First-principles data

zinc-blende SrO
functional: LDA
remark: without LO-TO splitting
highest optical phonon frequency at Γ: 346 cm-1
expt.: SrO (Fm-3m): highest zone-centre phonon 224.2 cm⁻¹ (TO mode)

MgHg4Se4Te (space group Imm2)
functional: PET-OMat-S (machine-learned potential)
remark: without LO-TO splitting
highest optical phonon frequency at Γ: 264 cm-1

Ru2Ge3 (space group P-4c2), at 6 GPa
functional: HSE
remark: without LO-TO splitting
highest optical phonon frequency at Γ: 355 cm-1

ThLiNSe (space group R-3m), +2.25% shear strain between [11-20] and [1-100]
functional: PBE0-1/3
remark: without LO-TO splitting
highest optical phonon frequency at Γ: 588 cm-1

Mo2Si3C5 (space group R3m), -0.5% uniaxial strain along [0001]
functional: GGA-PBEsol
remark: without LO-TO splitting
highest optical phonon frequency at Γ: 793 cm-1

Ge5Si3 (space group R3m), +1.2% uniaxial strain along [11-20]
functional: Tersoff (force field)
remark: without LO-TO splitting
highest optical phonon frequency at Γ: 436 cm-1

bismuth iron oxide BiFeO3 (space group Pm)
functional: r²SCAN
remark: not the ground state; without LO-TO splitting
highest optical phonon frequency at Γ: 651 cm-1
expt.: BiFeO3 (R3c): highest zone-centre phonon 598.84 cm⁻¹ (E mode, highest Raman-active mode)

IrCo2GeSi2 (space group P4mm)
functional: PET-OMat-S (machine-learned potential)
remark: without LO-TO splitting
highest optical phonon frequency at Γ: 376 cm-1

intermetallic SrNiZnAl2 (space group I4mm), on the lattice of SrPtZnAl2
functional: GGA-PBEsol
remark: without LO-TO splitting
highest optical phonon frequency at Γ: 274 cm-1

intermetallic Ca3Zn2Ga (space group P4/mmm), +1% biaxial strain in the (100) plane
functional: GGA-PBEsol
remark: without LO-TO splitting
highest optical phonon frequency at Γ: 175 cm-1

intermetallic FePtCu2 (space group P4mm), on the lattice of FeNiCu2
functional: PET-OMat-S (machine-learned potential)
remark: without LO-TO splitting
highest optical phonon frequency at Γ: 299 cm-1

intermetallic MnPt (space group Pmma)
functional: r²SCAN
remark: not the ground state; doubtful; without LO-TO splitting
highest optical phonon frequency at Γ: 230 cm-1

A15 V3Si (space group Pm-3n), -1% uniaxial strain along [110]
functional: r²SCAN
remark: without LO-TO splitting
highest optical phonon frequency at Γ: 361 cm-1

Cd2SnO4 (space group Pbam), +1.2% biaxial strain in the (100) plane
functional: GGA-PBEsol
remark: without LO-TO splitting
highest optical phonon frequency at Γ: 585 cm-1

MgYCu2 (space group P63/mmc)
functional: GGA-PBEsol
remark: without LO-TO splitting
highest optical phonon frequency at Γ: 271 cm-1

hexagonal CdTe, -0.5% uniaxial strain along [0001]
functional: optB88-vdW
remark: without LO-TO splitting
highest optical phonon frequency at Γ: 139 cm-1
expt.: unstrained CdTe (F-43m): highest zone-centre phonon 141 cm⁻¹ (Raman scattering)

Sc2PN (space group P4/mmm), at 3 GPa
functional: HSE
remark: without LO-TO splitting
highest optical phonon frequency at Γ: 466 cm-1

intermetallic Mg4LaY (space group F-43m)
functional: HSEsol
remark: without LO-TO splitting
highest optical phonon frequency at Γ: 318 cm-1

Sc3Sn (space group P63/mmc), on the lattice of Ti3Sn
functional: CHGNet 0.3.0 (machine-learned potential)
remark: without LO-TO splitting
highest optical phonon frequency at Γ: 290 cm-1

Sn4SSeTe2 (space group R-3m), at 3 GPa
functional: GGA-PBEsol
remark: without LO-TO splitting
highest optical phonon frequency at Γ: 203 cm-1

Sr3V2O8 (space group R-3m), +3% biaxial strain in the (10-10) plane
functional: GGA-PBEsol
remark: without LO-TO splitting
highest optical phonon frequency at Γ: 865 cm-1

Ca6PtAg (space group Amm2)
functional: GGA-PBEsol
remark: without LO-TO splitting
highest optical phonon frequency at Γ: 197 cm-1

MgLa2GeO6 (space group R-3), at 20 GPa
functional: r²SCAN
remark: without LO-TO splitting
highest optical phonon frequency at Γ: 839 cm-1

MgHgZnTe3 (space group Cm)
functional: GGA-PBEsol
remark: without LO-TO splitting
highest optical phonon frequency at Γ: 254 cm-1